Calculated properties

When ScMnPb intermetallic in P4/nmm, tetragonal (using the ScMnGe cell parameters) is calculated with HSE06 hybrid DFT, the computed band-gap energy is 0.0 eV.

We ran SevenNet-l3i5 (machine-learned potential) on magnesium cobalt silicide (Mg2Co2Si) in P4/mbm, tetragonal (using the Mg2Co2Ge cell parameters) and found that its bulk modulus B is 86 GPa.

We ran LDA (VWN) on γ-gallium selenide (external pressure of 3 GPa) and found that its computed E_g^dir is 0.703 eV. Experimentally, GaSe (R3m) at ambient pressure has a band gap of 2.0 eV.

When Au8InSn2 intermetallic in C2/m, monoclinic ((001) in-plane biaxial strain of -2.25%, no out-of-plane cell relaxation) is calculated with HISS, the density of electronic states g(E) within roughly 0.4 eV on either side of the Fermi level is 0.238 states/eV per atom.